{"formula": "HoCuAs2", "sg": "P4/nmm", "xc": "DFT (PBEsol)", "volume per atom [Å3/atom]": 18, "expt.": "volume 18.34 Å³/atom (diffraction)"}
{"formula": "Sb4As2Se3", "sg": "C2/m", "xc": "DFT (PBEsol)", "volume per atom [Å3/atom]": 27}
{"formula": "Ti6Sn2O (titanium tin oxide)", "sg": "P-3m1", "xc": "r2SCAN meta-GGA", "volume per atom [Å3/atom]": 16}
{"formula": "ordered NbMoS3.5Se0.5", "sg": "Cm", "xc": "rev-vdW-DF2", "volume per atom [Å3/atom]": 19}
{"formula": "rock-salt LaN", "sg": "Fm-3m", "xc": "MACE-MPA-0 (machine-learned potential)", "volume per atom [Å3/atom]": 19, "expt.": "volume 18.62 Å³/atom (diffraction)"}
{"formula": "Y3Au2Al intermetallic", "sg": "P4/mmm", "xc": "HSE12+SOC", "volume per atom [Å3/atom]": 23}
{"formula": "ordered Ti3Al0.5In0.5O", "sg": "Amm2", "xc": "r2SCAN meta-GGA", "volume per atom [Å3/atom]": 14}
{"formula": "Lu5ScAl2N (lutetium scandium aluminum nitride)", "sg": "I4mm", "xc": "DFT (PBEsol)", "volume per atom [Å3/atom]": 21}
{"formula": "MgSnGe2O6", "sg": "R3", "xc": "r²SCAN+rVV10", "volume per atom [Å3/atom]": 14}
{"formula": "KMgCuSe2 (potassium magnesium copper selenide)", "sg": "P2/c", "xc": "PET-OMat-S (machine-learned potential)", "volume per atom [Å3/atom]": 27}
{"formula": "Cd4Au4InSn3 intermetallic", "sg": "P-43m", "xc": "DFT (PBEsol)", "volume per atom [Å3/atom]": 23}
{"formula": "TiPtO4 (titanium platinum oxide)", "sg": "I4_1md", "xc": "MACE-MPA-0+D3(BJ) (machine-learned potential)", "volume per atom [Å3/atom]": 11}
{"formula": "TiCo3 intermetallic", "sg": "I4/mmm", "xc": "MEAM (force field)", "volume per atom [Å3/atom]": 12, "expt.": "TiCo3 (Pm-3m): volume 11.80 Å³/atom (diffraction)"}
{"formula": "ordered CdSe0.25S0.5Te0.25", "sg": "Cm", "xc": "PET-OMAD-S+D3(BJ) (machine-learned potential)", "volume per atom [Å3/atom]": 27}
{"formula": "Pt3Sb2", "sg": "Ibam", "xc": "r2SCAN meta-GGA", "volume per atom [Å3/atom]": 19}
{"formula": "ordered Ba2CaSn0.5Ge0.5Te4", "sg": "C2/m", "xc": "r2SCAN meta-GGA", "volume per atom [Å3/atom]": 37}
{"formula": "Cu6ZnO8 (copper zinc oxide)", "sg": "Fm-3m", "xc": "DFT (PBEsol)", "volume per atom [Å3/atom]": 12}
{"formula": "Ge3N4", "sg": "I-43d", "xc": "r2SCAN meta-GGA", "volume per atom [Å3/atom]": 11}
{"formula": "ordered SnGeSe0.5S2.5", "sg": "P2_1", "xc": "r²SCAN+rVV10", "volume per atom [Å3/atom]": 25}
{"formula": "Sr2Ag intermetallic", "sg": "I4/mcm", "xc": "PET-MAD-S 1.6 (machine-learned potential)", "volume per atom [Å3/atom]": 38}
{"formula": "Hf2MoIn", "sg": "P4/mmm", "xc": "PET-OMAD-S (machine-learned potential)", "volume per atom [Å3/atom]": 20}
{"formula": "Ti3MoN4 (titanium molybdenum nitride)", "sg": "C2/m", "xc": "r2SCAN meta-GGA", "volume per atom [Å3/atom]": 10}
{"formula": "Sc7TiMo2Al6", "sg": "C2", "xc": "PET-OMAD-S (machine-learned potential)", "volume per atom [Å3/atom]": 18}
{"formula": "ordered NbMo0.5W0.5PtAl5", "sg": "Fmm2", "xc": "PET-OMat-S (machine-learned potential)", "volume per atom [Å3/atom]": 16}
{"formula": "MgAg2SnSe4 (magnesium silver tin selenide)", "sg": "C2", "xc": "r2SCAN meta-GGA", "volume per atom [Å3/atom]": 27}
{"formula": "SrInAlTe4 (strontium indium aluminum telluride)", "sg": "P4/nbm", "xc": "PET-OMat-S (machine-learned potential)", "volume per atom [Å3/atom]": 36}
{"formula": "Au2SnSb", "sg": "R-3m", "xc": "DFT (PBEsol)", "volume per atom [Å3/atom]": 23}
{"formula": "RbCuMnS2 (rubidium copper manganese sulfide)", "sg": "I-4m2", "xc": "DFT (PBEsol)", "volume per atom [Å3/atom]": 21}
{"formula": "Pt3Cu2Al3 intermetallic", "sg": "P4mm", "xc": "EAM (force field)", "remark": "doubtful: it relaxed to a cell whose proportions differ from the given one's by over 8%", "volume per atom [Å3/atom]": 14}
{"formula": "ordered Ta0.5Nb0.5Co2Al", "sg": "P4/mmm", "xc": "DFT (PBEsol)", "volume per atom [Å3/atom]": 13}
{"formula": "MgPd4Sn2", "sg": "R-3m", "xc": "PET-OMAD-S (machine-learned potential)", "volume per atom [Å3/atom]": 18}
{"formula": "ordered Hf2Zr0.25Ti0.75N", "sg": "C2/m", "xc": "DFT (PBEsol)", "volume per atom [Å3/atom]": 16}